First-principles data

Formula & Space group & System & Method & Remark & net magnetic moment μ [μB/atom] & experiment \\
\hline
MgVO2 & C2/m, #12 & +1% uniaxial deformation along [100] & AM05+SOC & - & 0.00 & - \\
Ir2CoNi & C2/m, #12 & -0.75% uniaxial deformation along [100] & DFT (r2SCAN) & - & 0.92 & - \\
MnIr2Al3 & P4/mmm, #123 & - & DFT (r2SCAN) & - & 0.46 & - \\
B20 CrGe & P2_13, #198 & - & HSE12 & - & 1.86 & - \\
CoTeO & P4/nmm, #129 & - & OFR2 & - & 0.76 & - \\
MnAlF5 & Immm, #71 & +0.8% equibiaxial strain in (100) & DD-r2SCANH & - & 0.71 & - \\
ScNb2Mn3 & P4/mmm, #123 & - & DFT-LDA & - & 0.38 & - \\
NiIr2 & P-3m1 & - & optB88-vdW & - & 0.04 & - \\
Co4MnNi3B4 & Amm2, #38 & - & hybrid DFT (HSE06) & - & 0.84 & - \\
TaCo3Zn2 & P4/mmm, #123 & - & hybrid DFT (HSE06) & doubtful: the cell isn't fully relaxed & 0.78 & - \\
L12 Fe3Pt & - & - & WC & - & 2.12 & saturation moment per atom = 2.2 μB (Cu3Au (L1_2) type, ordered, extrapolated to 0 K, magnetization) \\
LiLu2RuO6 & P2_1/c, #14 & -0.8% uniaxial deformation along [010] & hybrid DFT (HSE06) & - & 0.30 & - \\
IrCo2AlGa2 & I4mm & - & DFT (PBEsol) & - & 0.07 & - \\
VRhPtZn & I-4m2, #119 & - & DFT (PBEsol) & doubtful: it relaxed to a cell whose proportions differ from the given one's by over 8% & 0.06 & - \\
La2Co2PbSi & P4mm, #99 & same cell size and shape as La2Co2GeSi & r2SCAN+rVV10 & - & 0.16 & - \\
ZnLa2VO6 & R-3, #148 & - & PBEsol+U & - & 0.10 & - \\
MoCdInF6 & P312, #149 & - & DFT-LDA & doubtful: it relaxed to a cell whose proportions differ from the given one's by over 8% & 0.33 & - \\
GeCrTe3 & R-3, #148 & - & N12-SX & - & 0.60 & saturation moment per atom = 0.6 μB (layered van der Waals honeycomb, single crystal, 2 K, isothermal magnetization) \\
CaVO3 & Cmcm & - & DFT (r2SCAN) & - & 0.20 & - \\
VSn2S5Se & P3m1, #156 & same cell size and shape as ZrSn2S5Se & rVV10 & - & 0.11 & - \\
KErS2 & R-3m, #166 & - & MS-PBEl & not the ground state & 0.75 & - \\
IrWO4 & I4_1md, #109 & - & DFT (PBEsol) & - & 0.16 & - \\
InVO2 & R-3m, #166 & +3% shear, axes [0001] and [1-100] & DFT (r2SCAN) & - & 0.46 & - \\
MnPtBr6 & R-3, #148 & - & hybrid DFT (HSE06) & not the ground state & 0.62 & - \\
CoCuAg8 & Cmmm, #65 & same cell size and shape as CoCuPt8 & DFT (PBEsol) & - & 0.12 & - \\
RbFeSe2 & C2/c & +0.8% biaxial strain in the (010) plane & DFT (r2SCAN) & - & 0.00 & - \\
AgMnO2 & C2/m & +2% biaxial strain in the (100) plane & DFT (PBEsol) & not the ground state & 0.98 & - \\
Sc2TiCu3 & Cmmm, #65 & - & DFT (PBEsol) & - & 0.12 & - \\
L12 VPd3 & - & +1.5% uniaxial deformation along [111] & HISS & not the ground state; doubtful & 0.79 & - \\
Mn2Ni3Cu & P4/mmm, #123 & same cell size and shape as Mn2Pd3Cu & DFT (r2SCAN) & doubtful: it relaxed to a cell whose proportions differ from the given one's by over 8% & 0.00 & - \\
ilmenite NiTiO3 & - & uniaxial strain ∥ [0001]: -1.5%, transverse dimensions constant & DFT (r2SCAN) & not the ground state & 0.40 & unstrained NiTiO3 (R-3): saturation moment per atom = 0.446 μB (in a saturating field, 1.5 K, pulsed-field magnetisation) \\
CuSiO3 & Pmma, #51 & +0.5% equibiaxial strain in (001) & r2SCAN+rVV10 & not the ground state & 0.20 & - \\